{"compound": "PSBr", "space_group": "P21/c", "method": "r2SCAN+rVV10", "calculated density [g cm⁻³]": 3.03, "signed distance to the hull of all other phases (positive above) [meV/atom]": 17, "E_coh [eV/atom]": 2.98}
{"compound": "Ti6N", "space_group": "R-3", "system": "(0001) slab", "method": "r2SCAN", "WF [eV]": 4.55}
{"compound": "alpha-bismuth orthotantalate", "method": "r2SCAN", "formation enthalpy [eV/atom]": -2.43}
{"compound": "keutschite (AgCu2AsS4)", "system": "oxygen interstitial defect (O_i)", "method": "the study of a defect (r2SCAN, against HSE06's band edges)", "defect formation energy at mid-gap under the most favorable growth conditions [eV]": 1.63, "formation energy of the interstitial with the Fermi level at midgap, referenced to the pure element [eV]": -0.14}
{"compound": "TaMo2B2", "space_group": "Cmmm", "method": "r2SCAN", "atomic volume [Å³ per atom]": 11.7}
{"compound": "K2TeS3 (potassium trithiotellurite)", "space_group": "P21/c", "method": "HSE06", "calculated bandgap [eV]": 3.33}
{"compound": "Sc2Pd5Ge3", "space_group": "Cmc21", "system": "(151) slab", "method": "r2SCAN", "specific surface energy [J/m^2]": 1.32}
{"compound": "Fe2Co3Si", "space_group": "P-3m1", "system": "(10-13) surface", "method": "r2SCAN", "WF [eV]": 4.72}
{"compound": "CeMgCu2", "space_group": "P63/mmc", "method": "r2SCAN", "formation enthalpy [eV/atom]": -0.11}
{"compound": "Si28C3O", "space_group": "I-43m", "system": "nonmagnetic calculation", "method": "B3LYP", "atomic volume [Å³ per atom]": 17.9}
{"compound": "NiRhGa", "space_group": "P-3m1", "method": "r2SCAN", "ΔE for the lowest-energy site swap of two unlike atoms [eV]": -0.11}
{"compound": "Hg2Cd2ZnTe5", "space_group": "I-4m2", "method": "r2SCAN", "calculated density [g cm⁻³]": 6.50, "signed distance to the hull of all other phases (positive above) [meV/atom]": 11, "E_coh [eV/atom]": 2.00}
{"compound": "ZnTi3N2", "space_group": "P63/mmc", "system": "(10-11) slab", "method": "r2SCAN", "specific surface energy [J/m^2]": 1.90}
{"compound": "SrHgSiSe4", "space_group": "Ama2", "method": "r2SCAN", "atomic volume [Å³ per atom]": 27.9}
{"compound": "pyrochlore lutetium dititanate", "method": "r2SCAN", "formation enthalpy [eV/atom]": -3.60}
{"compound": "tetragonal arsenic anhydride", "method": "r2SCAN", "static dielectric constant ε_0 in the Fröhlich polaron model": 9.0, "average LO phonon energy [meV]": 75}
{"compound": "TaW15B16", "space_group": "C2", "system": "dilute Ta impurity", "method": "r2SCAN", "dopant heat of solution ΔH_sol [eV]": -1.46, "dopant solution energy at the solubility limit [eV]": 0.01, "dopant relaxation volume [Å^3]": 1.5, "binding energy of the impurity-vacancy pair [eV]": -0.19}
{"compound": "Cs6MgO4", "space_group": "P63mc", "system": "(10-10) slab", "method": "r2SCAN+rVV10", "ionisation energy [eV]": 1.48}
{"compound": "Na3Mg2In3", "space_group": "R-3m", "method": "r2SCAN+rVV10", "modulus of rigidity (G) [GPa]": 14, "Young's modulus [GPa]": 36}
{"compound": "SrMg3O4", "space_group": "Pm-3m", "method": "r2SCAN", "modulus of rigidity (G) [GPa]": 93, "Young's modulus [GPa]": 226}
{"compound": "MgCdSn2As4", "space_group": "I-4", "method": "HSE06 with spin-orbit coupling where it matters, averaged at 300 K, over all directions", "HSE06 mean hole effective mass m_h* [m_e]": 0.45}
{"compound": "RuIn2", "space_group": "Fm-3m", "system": "(111) slab", "method": "r2SCAN", "specific surface energy [J/m^2]": 0.99}
{"compound": "Ba2TiS4", "space_group": "Pnma", "method": "r2SCAN+rVV10", "modulus of rigidity (G) [GPa]": 17, "Young's modulus [GPa]": 44}
{"compound": "Pd5B", "space_group": "P21/c", "system": "(-221) slab", "method": "RPBE", "RPBE molecular adsorption energy of O2 [eV]": -0.33}
{"compound": "Li15Sn4", "space_group": "I-43d", "method": "r2SCAN", "modulus of rigidity (G) [GPa]": 17, "Young's modulus [GPa]": 42}
{"compound": "MnPSe3", "space_group": "R-3", "method": "r2SCAN+rVV10", "maximum atomic magnetic moment μ_max [μB]": 4.38, "saturation magnetisation μ_0M_s [T]": 0.00, "energy change from FM to the most stable non-FM ordering [meV per magnetic atom]": -45, "measured": "ordered moment = 4.666 μB (layered rhombohedral, powder, for Mn, 15 K, neutron magnetic PDF)"}
{"compound": "Hf2Te", "space_group": "C2/m", "method": "r2SCAN+rVV10", "formation enthalpy [eV/atom]": -0.58}
{"compound": "Y12Ni6Bi", "space_group": "Im-3", "system": "(110) slab", "method": "r2SCAN", "adsorption energy of intact CH4 (r²SCAN) [eV]": -0.19}
{"compound": "IrSi2", "space_group": "Fm-3m", "method": "r2SCAN", "magnetic moment [μB/atom]": 0.00}
{"compound": "MnFe2Co3", "space_group": "P4/mmm", "method": "OFR2", "calculated bandgap [eV]": 0.00}
{"compound": "YBiTe3", "space_group": "P21/m", "method": "r2SCAN+D4", "calculated density [g cm⁻³]": 6.35, "signed distance to the hull of all other phases (positive above) [meV/atom]": 30, "measured": "YBiTe3 (Bi2Te2S type, R-3m): density = 6.7 g/cm³ (X-ray density)"}
{"compound": "CaMnZr2O6", "space_group": "R3", "method": "r2SCAN+U", "atomic volume [Å³ per atom]": 13.0}